Computed values

[PBE] TaOsB (space group Pmma, #51): volume = 12.4 Å³ per atom
[r2SCAN+D4] CdTe (space group I41md, #109): volume = 28.2 Å³ per atom [lab value: CdTe (F-43m): volume = 34.01 Å³/atom (diffraction)]
[HSE06] RbPtIn3Pb (space group Pmm2, #25): volume = 34.0 Å³ per atom
[r2SCAN] Mn2Ni2BiAs (space group I-42d): volume = 16.6 Å³ per atom
[r2SCAN] PdTl2Pb2 (space group P4/mnc, #128): volume = 26.9 Å³ per atom
[HSE06] Cu3BS3 (space group P63, #173): volume = 16.3 Å³ per atom
[r2SCAN+rVV10] CsCu2As (space group Fd-3m, #227): volume = 33.8 Å³ per atom
[PBE] Cs2GaAlS4 (space group C2, #5): volume = 32.8 Å³ per atom
[r2SCAN+U] dolomite-type LuCr(BO3)2: volume = 9.9 Å³ per atom
[r2SCAN+U] Cs2Fe4O9 (space group P-3m1, #164): volume = 17.1 Å³ per atom
[r2SCAN+rVV10] Tl5AsS4 (space group Cm, #8): volume = 29.0 Å³ per atom
[r2SCANh] CsTeO2F (space group Cm, #8): volume = 21.2 Å³ per atom
[r2SCAN+rVV10] HgBeCrF4 (space group P42/mmc, #131): volume = 18.2 Å³ per atom
[r2SCAN+U] MnW2O7 (space group R-3, #148): volume = 20.1 Å³ per atom
[r2SCAN] Ti4Nb9 (space group I4/m, #87): volume = 17.7 Å³ per atom
[PBE] Cs2Au3Se2Cl (space group R-3m, #166): volume = 37.7 Å³ per atom
[r2SCAN+rVV10] Ba2HgTe3 (space group Cmcm, #63): volume = 38.2 Å³ per atom
[r2SCAN+rVV10] LaCo3Ni2 (space group P6/mmm, #191): volume = 14.1 Å³ per atom
[PBEsol] Sr2CuF6 (space group P21): volume = 15.0 Å³ per atom [lab value: Sr2CuF6 (Cmce): volume = 14.88 Å³/atom (diffraction)]
[r2SCAN+rVV10] TaCCl (space group Pmmn), no spin: volume = 18.3 Å³ per atom
[PBE] SrCl3 (space group R-3m, #166): volume = 25.1 Å³ per atom
[r2SCAN+rVV10] Mn4SnTe2 (space group I4/mmm, #139): volume = 25.7 Å³ per atom
[r2SCAN] RbLuO2 (space group R-3m, #166): volume = 16.4 Å³ per atom [lab value: volume = 15.98 Å³/atom (diffraction)]
[r2SCAN] CeB4 (space group P4/mbm, #127): volume = 10.5 Å³ per atom [lab value: volume = 10.62 Å³/atom (diffraction)]